{"compound": "CsSnFBr₂(010) surface", "space_group": "P2₁/m", "system": "13.1 Å film", "method": "PET-MAD-S 1.6 (machine-learned potential)", "surface formation energy [J/m2]": 0.17}
{"compound": "MnCoNi₂(100) surface", "space_group": "I4/mmm", "system": "6.9 Å film", "method": "N12", "remark": "doubtful: it includes the strain energy of another functional's geometry", "surface formation energy [J/m2]": 2.51}
{"compound": "BaIn2Te4", "space_group": "P4/nbm", "system": "(101) surface, 10.9 Å film", "method": "LDA", "remark": "doubtful: it includes the strain energy of another functional's geometry", "surface formation energy [J/m2]": 0.51}
{"compound": "V4CrIr5", "space_group": "P4/mmm", "system": "(101) surface, 10.7 Å film", "method": "r²SCAN-L", "remark": "doubtful: it includes the strain energy of another functional's geometry", "surface formation energy [J/m2]": 2.70}
{"compound": "In₂AuCoSb₂(112̄0) surface", "space_group": "R3̄m", "system": "4.4 Å film", "method": "PET-OMat-S (machine-learned potential)", "surface formation energy [J/m2]": 0.55}
{"compound": "fcc Pt(311) surface", "system": "9.5 Å film", "measured": "Pt (Fm-3m): mean surface energy 2.49 J/m² (by extrapolating the liquid's surface tension to 0 K)", "method": "r²SCAN", "surface formation energy [J/m2]": 2.01}
{"compound": "PtTe", "space_group": "P42/mmc", "system": "(101) surface, 10.2 Å film", "method": "r²SCAN+SOC", "remark": "doubtful: it includes the strain energy of another functional's geometry", "surface formation energy [J/m2]": 0.60}
{"compound": "In₃Sb₂(101̄0) surface", "space_group": "P3̄m1", "system": "8.5 Å film", "method": "LDA", "remark": "doubtful: it includes the strain energy of another functional's geometry", "surface formation energy [J/m2]": 0.57}
{"compound": "Ti₅ZnGa₂(100) surface", "space_group": "I4/mmm", "system": "9.9 Å film", "method": "LDA", "remark": "doubtful: it includes the strain energy of another functional's geometry", "surface formation energy [J/m2]": 2.14}
{"compound": "IrCoCuAl(110) surface", "space_group": "F4̄3m", "system": "4.1 Å film", "method": "HSE", "remark": "doubtful: it includes the strain energy of another functional's geometry", "surface formation energy [J/m2]": 1.70}
{"compound": "MgGa₂SiN₄(100) surface", "space_group": "I4̄2m", "system": "9.1 Å film", "method": "HSE", "remark": "doubtful: it includes the strain energy of another functional's geometry", "surface formation energy [J/m2]": 3.48}
{"compound": "K2AgVS4", "space_group": "Fddd", "system": "(010) surface, 16.1 Å film", "method": "HSE", "surface formation energy [J/m2]": 0.22}
{"compound": "Sc₃Pd₂Zn₃(101̄0) surface", "space_group": "P6̄2m", "system": "6.0 Å film", "method": "r²SCAN", "surface formation energy [J/m2]": 1.57}
{"compound": "Sc₄Pt₂CuZn(112̄0) surface", "space_group": "R3̄m", "system": "6.9 Å film", "method": "GGA-PBEsol", "surface formation energy [J/m2]": 1.40}
{"compound": "HfTi₂MoN₄(112̄0) surface", "space_group": "P3̄m1", "system": "7.3 Å film", "method": "optB88-vdW", "remark": "doubtful: it includes the strain energy of another functional's geometry", "surface formation energy [J/m2]": 2.49}
{"compound": "Nb2VAu", "space_group": "P4/mmm", "system": "(110) surface, 9.1 Å film", "method": "CHGNet 0.3.0 (machine-learned potential)", "surface formation energy [J/m2]": 1.35}